Calculated properties

formula, space group, case, functional, remark, computed bandgap energy [eV], experiment
(010)-oriented AuSn₄Sb₃ surface, "Pmn2₁, No. 31", 8.0 Å film, DFT-PBEsol, -, 0.22, -
ZrTi2Pt3Si3, P3m1, -, hybrid DFT (HSE06), -, 1.72, -
CuAg₃Cd₂Si₂Te₈, "C2, No. 5", -, hybrid DFT (HSE06), -, 1.12, -
GaAl3As2Sb2, Cm, -, MS2, -, 0.96, -
(001)-oriented ordered Cd₀.₈Hg₀.₂O surface, "I4/m, No. 87", 7.1 Å film, hybrid DFT (HSE06), doubtful, 0.57, -
Ta₂WB₂, -, "(100)-oriented film, about 12 Å thick (on the ordered crystal's own axes), with Nb for the outermost Ta", HSE12s, -, 0.00, -
Ir3Pt, P4/mmm, -, DFT (LDA), -, 0.00, -
IrNi5Zn4, P4/mmm, "(110) surface, 7.4 Å film", hybrid DFT (HSE06), -, 0.00, -
Zr₃Ir₂PdAl₃, -, "(101̄0)-oriented film, about 12 Å thick (on the ordered crystal's own axes), with Ta for the outermost Zr", optPBE-vdW, -, 0.00, -
Ba₂NiPtO₆, "P3m1, No. 156", -, PBEsol+U, -, 1.05, -
PtPdTe3S, P3m1, "sheet, 2 layers", HISS+SOC, -, 0.00, -
Mn3Ge, Fm-3m, -, hybrid DFT (HSE06), -, 0.00, "Mn3Ge (phase not stated): band gap = 0 eV (a metal, no gap)"
ZrSnS3Se, Pmn21, "sheet, 3 layers", r2SCAN+D3(BJ)-ATM, -, 0.43, -
LaCo₂AsN, "Cmcm, No. 63", -, HSEsol, -, 0.00, "band gap = 0 eV (metallic, no gap)"
(001)-oriented La₂In surface, "Pnma, No. 62", 4.9 Å film, hybrid DFT (HSE06), -, 0.00, -
BaHBrCl, Pm, -, evGW@r2SCAN, -, 8.35, -